Simulation summary

- CdHgZnTe3 (P1), As_Te (site 1 of 6), sublattice concentration 1/18: GGA-PBEsol cell length a 7.710 angstrom, b lattice parameter 7.722 angstrom, c 7.755 angstrom, average nearest-neighbor distance at the 4-coordinate dopant site 2.487 angstrom, ΔV/V (per-atom volumes) -1.513 %
- Cu2Se3S (Pm): PET-OMAD-S (machine-learned potential) atomic volume 18.1 Å^3/atom
- TaNbWSi6 (P2): GGA-PBEsol cell length a 4.700 angstrom, b lattice parameter 6.524 angstrom, c 4.728 angstrom
- KLiBi2O6 (R3), neutral Li_Bi (site 2 of 2), supercell of 30 atoms: GGA-PBEsol average outward relaxation of the first-neighbor shell around the defect -0.356 angstrom, maximum atomic displacement in the host lattice 1.537 angstrom
- TaWCN (Pmm2), Bi_Ta, 25% Bi substitution: LDA DOS near E_F (about ±0.4 eV) 0.280 states/eV per atom
- ordered In0.5Ga0.5As(11-20) surface (P3m1), 10.4 Å thick layer: r²SCAN0 calculated band gap 2.43 eV; vs observed: bulk In0.5Ga0.5As (alloy, F-43m): band gap = 0.81 eV
- Co2AlPb2 (P-3m1): PBE+rVV10L DOS near E_F (about ±0.2 eV) 0.846 states/eV per atom
- WNb3 (Pmmm), under -0.8% of biaxial strain in the (100) plane ({110} on the underlying cubic axes): GGA-PBEsol cell length a 3.211 angstrom, b lattice parameter 4.538 angstrom, c 4.623 angstrom
- ordered Sn0.5Si0.5O2 (P2): WC (remark: doubtful: it includes the strain energy of another functional's geometry) ΔE_f -2.06 eV/atom
- Zr2Si (dizirconium silicide) (I4/mcm), (101) facet, 8.2 Å thick layer: GGA-PBE DOS near E_F (about ±0.2 eV) 0.854 states/eV per atom
- Li3Sb (Fm-3m), neutral Li vacancy (next to 8 Li), 32-atom cell, Li-rich: PW91 (remark: doubtful) E_form 0.90 eV
- MnBi2Se2Te2 (P1), neutral Te_i, supercell of 28 atoms: LDA total magnetization of the cell 0.000 Bohr magnetons, maximum atom-resolved spin moment 4.356 Bohr magnetons
- GeSb2Se2Te2 (R3m), neutral V_Te (3-fold site), relative to the pure elements, supercell of 28 atoms: rev-vdW-DF2 E_form 1.52 eV
- Al4In2As5P (Cm): HSE (remark: doubtful: it includes the strain energy of another functional's geometry) mixing energy relative to In6As5P and Al6As5P in the Cm structure 4.895 meV per atom
- Ta5NbC6(100) surface (C2/m), 4.7 Å thick layer: GGA-PBEsol DOS near E_F (about ±0.2 eV) 0.676 states/eV per atom
- SnGe4STe4 (P1), neutral H_i, relative to the pure elements, supercell of 30 atoms: PET-MAD-S 1.6 (machine-learned potential) (remark: doubtful: it includes the strain energy of another functional's geometry) E_form 0.85 eV
- Mg2GeSiN4 (P2_1), Bi_Mg (site 1 of 2), sublattice concentration 1/8: GGA-PBEsol total magnetization of the cell 1 Bohr magnetons, maximum atom-resolved spin moment 0.111 Bohr magnetons
- B20 cobalt monogermanide (P2_13): GGA-PBEsol cell length a 4.568 angstrom; vs observed: a = 4.631 Å (B20 (FeSi type), X-ray powder diffraction)
- Cd5HgTe6 (P3m1), neutral Te_Cd (site 5 of 5), relative to the pure elements, supercell of 36 atoms: LDA E_form 2.20 eV
- Li2CN2 (I4/mmm), Si substituting for N, 1 in 18: GGA-PBE cell length a 3.785 angstrom, c 8.777 angstrom, mean distance between the dopant and the closest atom 1.741 angstrom, ΔV/V (per-atom volumes) 5.180 %
- GaBAsSb(11-20) surface (R3m), 7.7 Å thick layer: PBE+D3(BJ) (remark: doubtful: it includes the strain energy of another functional's geometry) surface energy σ 0.93 J/m2
- TiMo3N4 (P-3m1), +2% biaxial strain in the (0001) plane: GGA-PBE DOS near E_F (about ±0.4 eV) 0.417 states/eV per atom
- K2BiAsSnS6 (P3): r²SCAN (remark: doubtful: it includes the strain energy of another functional's geometry) ΔE_f -0.73 eV/atom
- GeS (germanium monosulfide) (R3m), (11-20) facet, 16.9 Å thick layer: BLYP EA 3.67 eV; vs observed: GeS (Pnma): electron affinity = 4.11 eV (photoemission ionisation energy minus band gap)
- SrCdAl2Sb (P3m1): LAK DOS near E_F (about ±0.4 eV) 0.263 states/eV per atom
- Sn2Si4C5Ge (Pm): GGA-PBE cell length a 5.907 angstrom, b lattice parameter 3.327 angstrom, c 8.467 angstrom, theoretical density 4.815 g/cc, mean nearest-neighbour (NN) spacing 1.975 angstrom, cell angle beta (conventional cell) 91.09 deg
- CoFe(010) surface (P2_1/m), 12.0 Å thick layer: GGA-PBE mean nearest-neighbour (NN) spacing 2.407 angstrom, height difference between the highest and lowest nuclei in the film 10.03 angstrom, minimum interatomic distance 2.373 angstrom
- grattarolaite (Fe3PO7), Cl_O (1-fold site), sublattice concentration 1/21: GGA-PBEsol (remark: not the ground state) cell length a 8.098 angstrom, c 7.132 angstrom, mean distance between the dopant and the closest atom 2.053 angstrom, ΔV/V (per-atom volumes) 4.335 %
- Y2O3 (yttrium oxide) (R-3c), (0001) facet, 10.0 Å thick layer: LDA ionization potential 3.78 eV
- ordered Al0.25Ga0.75P (P-43m), Si_Ga, sublattice concentration 1/12: r²SCAN+rVV10 substitution energy 1.66 eV
- Nb3CP2 (R32), neutral C_P, supercell of 24 atoms: GGA-PBEsol DOS near E_F (about ±0.4 eV) 0.633 states/eV per atom
- YGaSc4N6 (P2/m), neutral V_Sc (site 2 of 2), relative to the pure elements, supercell of 24 atoms: GGA-PBEsol (remark: doubtful: it includes the strain energy of another functional's geometry) E_form 10.05 eV